Computed values

With optB88-vdW, we obtain for orthorhombic TiHf2NbS8 (space group Cmm2) an electronic density of states near the Fermi level (within about 0.4 eV) of 0.445 states/eV per atom. Calculations on hexagonal TiSiC2 (space group P63mc) (biaxially strained by +2% in the (0001) plane) with PET-OMAD-S (machine-learned potential) yield a strain energy of 8.686 meV per atom and a mean in-plane stress σ∥ (positive = tensile) of 5.626 GPa. With MACE-MPA-0+D3(BJ) (machine-learned potential), we obtain for moschelite (HgI) (space group I4/mmm) (-0.75% uniaxial strain along [100]) a mean atomic volume of 36.2 Å³/atom. When unstrained HgI (I4/mmm) is measured, the volume is 34.92 Å³/atom (150 K, diffraction). With SevenNet-l3i5 (machine-learned potential), we obtain for Mg2Ni3Ga (space group R-3m) a second-order elastic constant C44 of 39.45 GPa, a Poisson's ratio from the Hill-averaged bulk and shear moduli of 0.330, a polycrystalline longitudinal elastic wave velocity vl of 5.412 km/s, a S-wave velocity of the polycrystalline material of 2.724 km/s and a θD^el of 378.0 K. Calculations on rhombohedral ordered Sn0.5Ge0.5 (space group R-3m) with GFN1-xTB (tight binding) yield a mean atomic volume of 28.4 Å³/atom. With PBEsol, we obtain for trigonal ordered Ge0.625Si0.375 (space group P3m1) (under 6 GPa pressure) (remark: without LO-TO splitting) a highest phonon wavenumber at q = 0 (without LO–TO splitting) of 500 cm-1. With PBEsol, we obtain for tetragonal CuIn5Se8 (space group P-42m) (biaxially strained by -2% in the (001) plane) an out-of-plane strain ε⊥ for the (001) orientation of 2.101 %. With revTPSS, we obtain for rhombohedral GeSb2Se2Te2 (space group R-3m) (under 4 GPa pressure) a computed energy band gap of 0.00 eV. With PBE, we obtain for rhombohedral CdSnTe3 (space group R3m) (ε_[1-100] = +4.5%, uniaxial) a mean transverse strain ε_trans of -1.395 %. With PBEsol, we obtain for hexagonal dichromium nitride a mean atomic volume of 9.3 Å³/atom. Measurements on it find a volume of 9.97 Å³/atom (diffraction). Calculations on tetragonal AuGaBi2 (space group P4/mmm) with TPSS (remark: doubtful: it includes the strain energy of another functional's geometry) yield a formation enthalpy of 0.05 eV/atom. Calculations on Cd2SeTe (space group P3m1) with PBE yield a mean atomic volume of 33.1 Å³/atom.